First-principles data

| Crystal | Space group | System | Method | Remark | Result | experiment |
|---|---|---|---|---|---|---|
| theta-MnN | - | biaxial ε∥ = +2.4%, (001) plane | DFT (PBEsol) | - | atomic volume 8.8 Å³ per atom | - |
| lanthanum platinum sulfide La2PtS | R-3m, no. 166 | fixed La2PtSe cell | rev-vdW-DF2 | without LO-TO splitting | top zone-centre optical mode 188 cm-1 | - |
| beryllium zinc sulfide BeZn3S4 | P-43m, no. 215 | uniaxial ε_[001] = +1.6%, ε⊥ = 0 | HSE06 hybrid DFT | - | calculated energy gap 3.91 eV | - |
| NaRbAu2 | P4/mmm | - | OFR2 | - | atomic volume 26.1 Å³ per atom | - |
| rubidium mercury tin telluride Rb2HgSnTe4 | I-42m, no. 121 | - | DFT-LDA | - | atomic volume 33.1 Å³ per atom | volume 35.31 Å³/atom (100 K, diffraction) |
| Ba4SSe3 | P4/mmm, no. 123 | fixed Sr4SSe3 cell | r2SCAN meta-GGA | without LO-TO splitting | top zone-centre optical mode 237 cm-1 | - |
| MgZrZn2 | Amm2 | - | HSEsol | - | calculated energy gap 0.00 eV | - |
| CaAl2P2 | R-3m | - | vdW-DF3-opt2 | doubtful: the gap is so narrow that the bands may be inverted | hole effective mass mh* harmonically averaged over directions 0.220 m0 | - |
| BaYIn2 | P4/mmm | - | DFT (PBEsol) | - | lowest q = 0 optical phonon frequency ν_opt (minus sign if imaginary) 70.63 cm-1 | - |
| Ruddlesden-Popper Ba2SnO4 | I4/mmm | +1.5% shear strain between [001] and [100] | HSE06 hybrid DFT | - | mean distance to the closest neighbouring atom 2.229 angstrom; shortest bond length from O to its first coordination sphere 2.058 angstrom; longest O–X distance (X = first-shell neighbor) 2.076 angstrom | - |
| strontium lanthanum tantalum selenide Sr2LaTaSe6 | R-3, no. 148 | - | DFT (PBEsol) | - | heat of formation -1.45 eV per atom | - |
| NaSrGaF6 | P312 | - | DFT (PBEsol) | - | atomic volume 14.6 Å³ per atom | - |